Calculated properties

intermetallic MoCuNi2 in I-4m2, #119 / DFT (r2SCAN) / atomic volume: 11.9 Å^3/atom
lead cadmium sulfide Pb2CdS3 in Immm, #71, +1.5% isotropic strain within the (001) plane / DFT (r2SCAN) / lattice parameter a: 4.116 angstrom / cell parameter along the b axis: 5.985 angstrom / cell parameter along the c axis: 12.17 angstrom / crystallographic density Dx: 6.902 g/cc / average nearest-neighbor distance: 2.811 angstrom / shortest Cd nearest-neighbour distance: 2.737 angstrom
beta-ZrSi in Cmcm, +3% biaxial strain in the (010) plane, other dimensions held / OFR2 (remark: doubtful) / average electron speed at the Fermi level: 3.993 10⁵ m/s
barium nickel oxide Ba3NiO4 in R-3c, #167 / PBEsol+SOC / largest local spin magnetic moment μ_spin: 1.249 μ_B / maximum absolute local orbital moment: 0.111 μ_B
yttrium vanadium oxide YVO4 in I4_1/amd, #141 / hybrid DFT (HSE06) / atomic volume: 13.2 Å^3/atom [measured: volume = 13.28 Å³/atom (diffraction)]
YInO3 in Pnma, +3% biaxial strain in the (001) plane, other dimensions held / DFT (r2SCAN) (remark: without LO-TO splitting) / highest optical phonon frequency at Γ: 580 cm⁻¹ [measured: unstrained YInO3 (P63cm): highest zone-centre phonon = 611 cm⁻¹ (powder, 295 K, Raman)]
intermetallic SrAu2ZnGa in I-4m2, #119 / optB86b-vdW / calculated energy gap: 0.00 eV
chalcopyrite MgGeP2, under 1.5 GPa / hybrid DFT (HSE06) / calculated minimum direct band gap: 2.046 eV [measured: MgGeP2 (sphalerite, F-43m) at ambient pressure: band gap = 2.0 eV]
lead tin cadmium selenide Pb2SnCdSe4 in Pm, #6, at the lattice parameters of Pb2SnZnSe4 / hybrid DFT (HSE06) / calculated minimum direct band gap: 2.010 eV
Mo3WSe12 in P-1 / DFT (r2SCAN) / atomic volume: 22.8 Å^3/atom
TiIrRhCu in F-43m / PET-OMAD-S (machine-learned potential) (remark: without LO-TO splitting) / highest optical phonon frequency at Γ: 221 cm⁻¹
Al4N3P in Cm, #8 / PET-MAD-S 1.6 (machine-learned potential) / E_form: -1.12 eV per atom
intermetallic CoAg5 in Cmmm, #65 / EAM (force field) (remark: not the ground state) / Hill shear modulus: 39.93 GPa / aggregate Young's modulus Y (VRH): 107.5 GPa / Poisson's ratio νH in the Hill approximation: 0.346 / longitudinal wave speed cL in a polycrystal: 4.062 km/s / shear sound speed (polycrystalline): 1.972 km/s / θD from elastic constants: 261.1 K
Ti6PdIn in Pm-3 / PET-OMAD-S (machine-learned potential) / Hill shear modulus: 52.78 GPa / aggregate Young's modulus Y (VRH): 138.3 GPa / second-order elastic constant C11: 204.5 GPa / second-order elastic constant C12: 79.90 GPa / second-order elastic constant C44: 47.25 GPa / Poisson's ratio νH in the Hill approximation: 0.310
ordered Rb0.5K0.5Cl in Fm-3m, #225 / TPSS / electron effective mass: 0.40 m_e
Ba2SnPbO6 in C2/m / GW (G0W0@r²SCAN) / calculated energy gap: 1.32 eV